Calculations on WSiC2 (#156) with PBEsol yield a cell length a of 3.093 Å, a c lattice constant of 16.65 Å, a density of 8.518 g/cm³, a mean NN distance of 1.934 Å, a minimum first-shell coordination distance d_min of W of 2.012 Å and a longest W–neighbour distance in the first coordination sphere of 2.125 Å. Calculations on NiCoRu (#11) (+0.5% biaxial strain in the (100) plane) with PBEsol yield a cell length a of 4.331 Å, a cell parameter along the b axis of 2.568 Å, a c lattice constant of 6.203 Å, a density of 10.53 g/cm³, a mean NN distance of 2.484 Å and a minimum first-shell coordination distance d_min of Co of 2.477 Å. Calculations on WTi2HfN4 (#156) (at 4.5 GPa) with PBE yield a cell length a of 2.948 Å, a c lattice constant of 10.78 Å, a density of 10.52 g/cm³ and a mean NN distance of 2.130 Å. When NiTiSi (Pnma) is measured, a = 6.139 Å (powder, Guinier X-ray diffraction, on the paper's own axes). Calculations on orthorhombic NiTiSi (#62) with PBE yield a cell length a of 6.159 Å, a cell parameter along the b axis of 3.664 Å, a c lattice constant of 7.030 Å, a density of 5.638 g/cm³, a mean NN distance of 2.401 Å and a minimum first-shell coordination distance d_min of Ni of 2.308 Å. Calculations on ordered InGa0.5Al0.5O3 (#187) (at 8 GPa) with LDA yield a cell length a of 3.221 Å, a c lattice constant of 11.71 Å, a density of 6.662 g/cm³, a mean NN distance of 1.920 Å, a minimum first-shell coordination distance d_min of Ga of 1.860 Å and a longest Ga–neighbour distance in the first coordination sphere of 1.924 Å. Calculations on Ru2La2I (#194) with PBE yield a cell length a of 4.338 Å, a c lattice constant of 17.94 Å, a density of 6.891 g/cm³ and a mean NN distance of 2.973 Å. In the lab, unstrained EuS (NaCl type, Fm-3m) shows a = 5.96 Å. In the lab, unstrained EuS (cubic, Fm-3m) shows a density of 5.7 g/cm³. With PBE, we obtain for rock salt EuS (+0.8% uniaxial strain along [111]) a cell length a of 5.843 Å, a density of 6.127 g/cm³, a mean NN distance of 2.922 Å, a minimum first-shell coordination distance d_min of Eu of 2.922 Å, a longest Eu–neighbour distance in the first coordination sphere of 2.922 Å and an average strain perpendicular to the loading direction of -0.192 %. Experiment gives Cu6Sn5 (C2/c) a = 11.022, b = 7.282, c = 9.827 Å (on the paper's own axes). Experiment gives unstrained Cu6Sn5 (phase not stated) a density of 8.28 g/cm³ (298 K). Calculations on Cu6Sn5 (C2/c) (-3% biaxial strain in the (001) plane) with r2SCAN yield a cell length a of 10.67 Å, a cell parameter along the b axis of 7.063 Å, a c lattice constant of 10.12 Å, a density of 8.578 g/cm³, a mean NN distance of 2.553 Å and a minimum first-shell coordination distance d_min of Cu of 2.468 Å. Calculations on Pb9TiO11 (P4) (-0.75% biaxial strain in the (001) plane) with PBE+D3(BJ) yield a cell length a of 9.011 Å, a c lattice constant of 4.793 Å, a density of 8.913 g/cm³, a mean NN distance of 2.204 Å, a minimum first-shell coordination distance d_min of Pb of 2.311 Å and a longest Pb–neighbour distance in the first coordination sphere of 2.423 Å. With PBE, we obtain for In2CuAg5 (#25) (+2% uniaxial strain along [010]) a cell length a of 4.755 Å, a cell parameter along the b axis of 6.019 Å, a c lattice constant of 5.124 Å, a density of 9.426 g/cm³, a mean NN distance of 2.911 Å and a minimum first-shell coordination distance d_min of In of 2.891 Å. Calculations on ordered W0.5Mo0.5Ge0.75Si1.25 (#6) with r2SCAN yield a cell length a of 4.591 Å, a cell parameter along the b axis of 4.599 Å, a c lattice constant of 7.968 Å, a density of 9.058 g/cm³, a mean NN distance of 2.593 Å and a β (conventional cell) of 90.13 deg. With PBEsol, we obtain for ZnPbS2 (#8) (-1.5% biaxial strain in the (010) plane) a cell length a of 12.68 Å, a cell parameter along the b axis of 3.766 Å, a c lattice constant of 3.943 Å, a density of 5.952 g/cm³, a mean NN distance of 2.404 Å and a minimum first-shell coordination distance d_min of Zn of 2.232 Å. Calculations on Li2Ag3 (I4/mmm) (+1.6% biaxial strain in the (001) plane) with PBEsol yield a cell length a of 3.263 Å, a c lattice constant of 14.68 Å, a density of 7.171 g/cm³, a mean NN distance of 2.700 Å, a minimum first-shell coordination distance d_min of Li of 2.688 Å and a longest Li–neighbour distance in the first coordination sphere of 3.263 Å. Calculations on VInCsF5 (#74) with PBE+U yield a cell length a of 6.505 Å, a cell parameter along the b axis of 8.039 Å and a c lattice constant of 12.81 Å. Experiment gives unstrained NbKO3 (distorted perovskite, Amm2) a density of 4.62 g/cm³. Experiment gives unstrained NbKO3 (tetragonal perovskite, P4mm) a = 3.997 Å. With PBE, we obtain for NbKO3 (#99) (-0.8% biaxial strain in the (001) plane) a cell length a of 3.962 Å, a c lattice constant of 4.292 Å, a density of 4.436 g/cm³, a mean NN distance of 2.089 Å, a minimum first-shell coordination distance d_min of Nb of 1.826 Å and a longest Nb–neighbour distance in the first coordination sphere of 1.997 Å. With r2SCAN, we obtain for Cu3Al (Pmmn) (-1% biaxial strain in the (001) plane) a cell length a of 4.149 Å, a cell parameter along the b axis of 5.082 Å, a c lattice constant of 4.523 Å, a density of 7.577 g/cm³, a mean NN distance of 2.537 Å and a minimum first-shell coordination distance d_min of Al of 2.541 Å.